First-principles data

formula; symmetry; case; observed; method; remark; result
tetragonal BaCrS₂; P4/nmm, tetragonal; -; -; LDA; -; ΔE_f -1.34 eV/atom
orthorhombic bismuth indate (BiInO₃); Pnma, orthorhombic; -; -; Hartree-Fock; -; computed bandgap energy 10.67 eV
trigonal HgSSeZn; P3m1, trigonal; (101̄0) plane strained biaxially by -1.5%; -; MACE-MPA-0+D3(BJ) (machine-learned potential); -; average volume per atom 24.0 Å^3/atom
rhombohedral AuO₂Sb; R3̄m, rhombohedral; (0001) plane strained biaxially by -1%; -; MACE-MPA-0 (machine-learned potential); -; average volume per atom 17.5 Å^3/atom
trigonal Au₂CoIn₂; P3m1, trigonal; -; -; PBEsol+DMFT; -; "largest persistent d-electron local moment in the paramagnet 0.684 Bohr magnetons; max. instantaneous d moment 1.508 Bohr magnetons; quasiparticle mass enhancement 1.794"
tetragonal Cs₃FO₄S; I4/mcm, tetragonal; -; -; r²SCAN; -; computed bandgap energy 6.03 eV
Pb2ScBiO6; Fm-3m; -; -; MACE-MPA-0 (machine-learned potential); -; average volume per atom 14.7 Å^3/atom
rhombohedral AgCl₆Mo; R3̄, rhombohedral; -; -; PET-OMat-S (machine-learned potential); -; "second-order elastic constant C44 4.87 GPa; Poisson's ratio ν_H in the Hill approximation 0.325; polycrystalline longitudinal sound velocity 2.497 km/s; polycrystalline shear wave velocity 1.272 km/s; Debye temperature (elastic) 144.4 K"
orthorhombic Al₅CoCu₂NiRu; Amm2, orthorhombic; -1.2% uniaxial deformation along [001]; -; HSE06; -; net magnetic moment μ 0.08 μB per atom
tetragonal AsHfMn₂P; P4/nmm, tetragonal; -; -; PBEsol+SOC; -; "density of states N(E) averaged over approximately E_F ± 0.4 eV 0.639 states/eV per atom; largest atomic spin magnetic moment 2.447 Bohr magnetons; largest absolute orbital contribution to an atom's magnetic moment 0.035 Bohr magnetons"
rhombohedral I₆In₂NaY; R3, rhombohedral; -; -; GGA-PBEsol; -; hole effective mass m_h* harmonically averaged over directions 1.382 m0
tetragonal LuMgSn₂; P4/nmm, tetragonal; -; -; GGA-PBEsol; -; "second-order elastic constant C33 95.50 GPa; second-order elastic constant C44 41.52 GPa; Poisson's ratio ν_H in the Hill approximation 0.261; polycrystalline longitudinal sound velocity 3.746 km/s; polycrystalline shear wave velocity 2.132 km/s; Debye temperature (elastic) 246.7 K"
trigonal O₉Sr₃Ta₂Ti; P3̄m1, trigonal; -; -; GGA-PBEsol; -; average volume per atom 12.6 Å^3/atom
A15 V3Sn; Pm-3n; -1.2% uniaxial strain along [111]; unstrained V3Sn (Pm-3n): volume = 15.35 Å³/atom (diffraction); HSE06; -; average volume per atom 14.8 Å^3/atom
rhombohedral Ag₃S₃TeV; R3m, rhombohedral; -; -; r²SCAN; -; ΔE_f -0.42 eV/atom
ZrGeO4; R-3m; -; -; LDA; -; m_e* 0.93 m0
monoclinic CaO₄Sr; C2/m, monoclinic; -; -; MACE-MPA-0 (machine-learned potential); doubtful: it relaxed to a cell whose proportions differ from the given one's by over 8%; average volume per atom 14.4 Å^3/atom
rhombohedral Al₃PtTa₂; R3̄m, rhombohedral; -; -; HSE06; without LO-TO splitting; highest-frequency Γ mode without LO–TO splitting 548 1/cm
tetragonal CdHg₄S₅; I4̄, tetragonal; -; -; Stillinger-Weber (force field); -; wavenumber of the lowest-lying optical phonon at the Brillouin zone centre (negative if imaginary) 75.38 1/cm
rhombohedral DyInSe₂; R3̄m, rhombohedral; -; -; GGA-PBEsol; -; "cell length a 4.080 angstrom; c 22.36 angstrom; mass density 6.727 g/cm^3; avg. NN distance r_NN 2.932 angstrom"
triclinic C₂H₁₈CdN₂O₁₂S₂; P1̄, triclinic; +1.6% biaxial (001) strain at constant perpendicular cell length; -; LDA; -; computed bandgap energy 4.70 eV
Co2FeNi3; P4/mmm; -; -; GGA-PBEsol; -; "density of states N(E) averaged over approximately E_F ± 0.2 eV 1.024 states/eV per atom; spin polarization around the Fermi energy -65.74 %; largest atomic spin magnetic moment 2.487 Bohr magnetons; element-resolved orbital moment for the most magnetic element 0.053 Bohr magnetons; polycrystalline shear modulus in the Voigt-Reuss-Hill approximation 113.1 GPa; Young's modulus E in the Hill approximation 291.0 GPa"
monoclinic C₂N₂O₆Se₂; C2/c, monoclinic; using the C₂N₂O₆S₂ cell parameters; -; rVV10; doubtful; hole effective mass m_h* harmonically averaged over directions 3.347 m0
tetragonal Ge₂HfPd₂; I4/mmm, tetragonal; -; -; rVV10; -; ΔE_f -0.32 eV/atom
Ni7Au2; P-31m; -; -; GGA-PBEsol; -; "density of states N(E) averaged over approximately E_F ± 0.2 eV 1.711 states/eV per atom; spin polarization around the Fermi energy -78.69 %; largest atomic spin magnetic moment 0.605 Bohr magnetons"
triclinic C₆H₆N₂O₂Te; P1̄, triclinic; (001) plane strained biaxially by -1%; -; HSE06+D3(BJ); -; "computed direct band gap 3.019 eV; hole effective mass m_h* harmonically averaged over directions 2.071 m0"
FePtO3; R-3; -; -; LDA; not the ground state; "density of states N(E) averaged over approximately E_F ± 0.2 eV 0.923 states/eV per atom; largest atomic spin magnetic moment 3.418 Bohr magnetons"
tetragonal NSc₂Te; P4/mmm, tetragonal; -; -; GGA-PBEsol; -; ΔE_f -0.69 eV/atom
tetragonal GaNi₉Sc₂; P4/mmm, tetragonal; (001) plane strained biaxially by +1.2%; -; r²SCAN; -; "density of states N(E) averaged over approximately E_F ± 0.4 eV 0.617 states/eV per atom; spin polarization around the Fermi energy -55.13 %; largest atomic spin magnetic moment 0.431 Bohr magnetons"
Sn2SbTeSe3; C2; -; -; HSE06; doubtful: it includes the strain energy of another functional's geometry; ΔE_f -0.24 eV/atom
IrCo3; Pm-3m; -; -; r²SCAN+rVV10; -; net magnetic moment μ 1.72 μB per atom
triclinic C₁₂H₂₄N₂S₂; P1̄, triclinic; -; -; evGW@r²SCAN; -; computed direct band gap 5.441 eV